Computed values

formula	space group	system	functional	remark	result	lab value
Sc2O2S	P63/mmc	-	HSE06	-	computed widest gap near the Fermi level 3.240 eV; computed gap between filled and empty levels 3.240 eV	-
BaSrCa2N2Cl2	R3m, rhombohedral	-	PBE	-	computed widest gap near the Fermi level 1.573 eV; computed gap between filled and empty levels 1.573 eV	-
Hf2TiSnO8	Immm	-	HSE06	-	computed widest gap near the Fermi level 3.607 eV; computed gap between filled and empty levels 3.607 eV	-
Na2LiRh3O6	C2/m, monoclinic	neutral missing Na atom, periodic cell with 36 atoms	HSE03	-	computed widest gap near the Fermi level 2.581 eV; computed gap between filled and empty levels 0.000 eV; net spin moment of the cell 1 μB; largest spin moment on one atom 0.146 μB	-
Ga3AlP2As2	R3m	neutral As-on-P antisite (site 2 of 2), 32-atom cell	HSE06@PBE	-	computed widest gap near the Fermi level 1.939 eV; computed gap between filled and empty levels 1.939 eV	-
CaTi4P6O24	R-3	neutral Ti interstitial, 35-atom cell	WC	-	computed widest gap near the Fermi level 2.860 eV; computed gap between filled and empty levels 0.000 eV	-
scandium tantalate (ScTaO4)	I4_1md, tetragonal	neutral missing O atom (next to 2 Sc and 1 Ta), periodic cell with 36 atoms	PBE	-	computed widest gap near the Fermi level 2.713 eV; computed gap between filled and empty levels 0.435 eV	-
Al4PAs3	Amm2, orthorhombic	neutral missing Al atom (next to 3 As and 1 P), periodic cell with 32 atoms	HSE06	doubtful: the moment doesn't fit the electron count, so bands are partly filled on this k-mesh	computed widest gap near the Fermi level 1.088 eV; computed gap between filled and empty levels 0.000 eV; net spin moment of the cell 1.995 μB; largest spin moment on one atom 0.275 μB	-
willemite-II silicon nitride	-	N-site C, 1-in-16 replacement	PBEsol	-	computed widest gap near the Fermi level 2.345 eV; computed gap between filled and empty levels 0.747 eV	undoped Si3N4 (amorphous): band gap = 5.0 eV (approximate value)
AlSi2TaO8	I-4m2, tetragonal	-	HSE06@PBE	-	computed widest gap near the Fermi level 6.011 eV; computed gap between filled and empty levels 6.011 eV	-
La4Ti5Te3O24	P1, triclinic	neutral missing Ti atom (site 1 of 5), periodic cell with 36 atoms	B3LYP	-	computed widest gap near the Fermi level 1.484 eV; computed gap between filled and empty levels 0.926 eV; net spin moment of the cell 2 μB; largest spin moment on one atom 0.739 μB	-
CaMgF4	I4_1md, tetragonal	-	r2SCAN	-	computed widest gap near the Fermi level 7.501 eV; computed gap between filled and empty levels 7.501 eV	-
HfZr2TiO8	I-4, tetragonal	neutral missing O atom (3-fold site), periodic cell with 24 atoms	HSEsol	-	computed widest gap near the Fermi level 2.993 eV; computed gap between filled and empty levels 1.438 eV	-
Hf3TiO8	Fmm2, orthorhombic	-	r2SCAN	-	computed widest gap near the Fermi level 3.791 eV; computed gap between filled and empty levels 3.791 eV	-
GeBi2Te4	R-3m, rhombohedral	neutral missing Bi atom, periodic cell with 28 atoms	rev-vdW-DF2	-	computed widest gap near the Fermi level 0.688 eV; computed gap between filled and empty levels 0.000 eV	undoped GeBi2Te4 (trigonal, R-3m): band gap = 0.19 eV
Mg4SSeTe2	Pm, monoclinic	Se-site P, 1-in-4 replacement	PBE+D3(BJ)	-	computed widest gap near the Fermi level 1.657 eV; computed gap between filled and empty levels 0.000 eV	-
γ-cuprous iodide	-	I-site Br, 1-in-16 replacement	B3LYP	-	computed widest gap near the Fermi level 3.151 eV; computed gap between filled and empty levels 3.151 eV	undoped CuI (γ, F-43m): band gap = 3.1 eV (direct)
HfWO5	C2, monoclinic	neutral missing O atom (next to 2 W), periodic cell with 28 atoms	PBEsol	doubtful: the cell isn't fully relaxed	computed widest gap near the Fermi level 2.246 eV; computed gap between filled and empty levels 0.000 eV	-
TaVO5	P2_1/m, monoclinic	O-site N (site 2 of 5), with 5% nitrogen	HSE06	-	computed widest gap near the Fermi level 1.431 eV; computed gap between filled and empty levels 1.431 eV; net spin moment of the cell 1 μB; largest spin moment on one atom 0.544 μB	-
GaInN2	P3m1, trigonal	neutral N self-interstitial, periodic cell with 36 atoms	HSE03	doubtful: the moment doesn't fit the electron count, so bands are partly filled on this k-mesh	computed widest gap near the Fermi level 0.282 eV; computed gap between filled and empty levels 0.000 eV; net spin moment of the cell 1.214 μB; largest spin moment on one atom 0.299 μB	In0.5Ga0.5N (alloy, wurtzite, P63mc): band gap = 1.75 eV (film, 295 K, optical absorption)
HfTiO4	P-421m	neutral Hf-on-Ti antisite, 24-atom cell	vdW-DF2	-	computed widest gap near the Fermi level 2.453 eV; computed gap between filled and empty levels 2.453 eV	HfTiO4 (orthorhombic, Pbcn): optical gap = 3.42 eV (film, as deposited, indirect allowed transition, XPS Hf:Ti 0.48:0.52, optical absorption)
KNaTe	Pnma, orthorhombic	-	vdW-DF-cx	-	computed widest gap near the Fermi level 2.039 eV; computed gap between filled and empty levels 2.039 eV	-
Sc2InN3	P-3m1, trigonal	neutral missing N atom (site 2 of 4), periodic cell with 36 atoms	WC	-	computed widest gap near the Fermi level 0.224 eV; computed gap between filled and empty levels 0.000 eV	-
Rb3Cl2Br	P-6m2	-	PW91	-	computed widest gap near the Fermi level 4.262 eV; computed gap between filled and empty levels 4.262 eV	-